Simulation summary

Calculations on orthorhombic intermetallic TiNbMo5 (Fmm2, no. 42) with DFT-r2SCAN yield a density of states within about 0.2 eV of the Fermi energy of 0.763 states/eV per atom. With r2SCAN+SOC, we obtain for trigonal intermetallic Au5Ag4Bi (P3m1, no. 156) a density of states within about 0.2 eV of the Fermi energy of 0.292 states/eV per atom. With PBEsol+SOC, we obtain for Ni3Sn-type Mn3Sn a density of states within about 0.2 eV of the Fermi energy of 0.855 states/eV per atom, a maximum local spin moment of 3.201 Bohr magnetons and a maximum on-site orbital magnetic moment (absolute value) of 0.010 Bohr magnetons. Experimentally, it has an ordered moment of 3 μB (hexagonal, AB-stacked breathing kagome, for Mn, neutron diffraction). With HSEsol, we obtain for tetragonal scandium hafnium phosphide (ScHfP) (P4/nmm, no. 129) a density of states within about 0.2 eV of the Fermi energy of 0.567 states/eV per atom. With DFT (LDA), we obtain for rhombohedral intermetallic AuAg6 (R-3m, no. 166) (pressure: 5 GPa) a density of states within about 0.2 eV of the Fermi energy of 0.271 states/eV per atom. Calculations on Al3Co (Immm) with DFT-r2SCAN yield a density of states within about 0.2 eV of the Fermi energy of 0.339 states/eV per atom and an avg. Fermi velocity v_F of 6.864 10⁵ m/s. Calculations on orthorhombic intermetallic CaPdSn2 (Cmcm, no. 63) (fixed BaPdSn2 cell) with DFT-r2SCAN yield a density of states within about 0.2 eV of the Fermi energy of 0.454 states/eV per atom. Calculations on LiY2Cu2 (P4/mbm) (at 2 GPa) with DFT-PBEsol (remark: doubtful) yield a density of states within about 0.2 eV of the Fermi energy of 0.791 states/eV per atom. With DFT-PBEsol, we obtain for tetragonal tin mercury zinc telluride (SnHgZnTe3) (I4mm, no. 107) (pressure: 1 GPa) a density of states within about 0.2 eV of the Fermi energy of 0.354 states/eV per atom. Calculations on tetragonal intermetallic CoAuSn (I4/mmm, no. 139) (pressure: 3 GPa) with DFT-PBEsol yield a density of states within about 0.2 eV of the Fermi energy of 0.816 states/eV per atom. With OFR2, we obtain for tetragonal intermetallic Co3PtNi4 (P4/mmm, no. 123) a density of states within about 0.2 eV of the Fermi energy of 1.062 states/eV per atom, a spin polarisation near the Fermi level of -64.89 % and a maximum local spin moment of 1.807 Bohr magnetons. With GAM, we obtain for orthorhombic intermetallic Cd2LuPt (Cmcm, no. 63) (fixed Cd2LaPt cell) a density of states within about 0.2 eV of the Fermi energy of 0.476 states/eV per atom. Calculations on VTi2Si2C5 (P3m1) (+1.5% biaxial strain in the (11-20) plane) with AM05 yield a density of states within about 0.2 eV of the Fermi energy of 0.523 states/eV per atom, a spin polarisation near the Fermi level of 16.75 % and a maximum local spin moment of 0.252 Bohr magnetons. With DFT-HSE06, we obtain for trigonal MoTa2Se3Te3 (P3m1, no. 156) a density of states within about 0.2 eV of the Fermi energy of 0.385 states/eV per atom. Calculations on TiV2Cu (P4mm) (on the lattice of TiNb2Cu) with DFT-r2SCAN yield a density of states within about 0.2 eV of the Fermi energy of 1.366 states/eV per atom and an avg. Fermi velocity v_F of 2.057 10⁵ m/s. Calculations on tetragonal intermetallic NiCo6Ag (P4/mmm, no. 123) with DFT-PBEsol yield a density of states within about 0.2 eV of the Fermi energy of 1.169 states/eV per atom, a spin polarisation near the Fermi level of -74.10 % and a maximum local spin moment of 1.719 Bohr magnetons.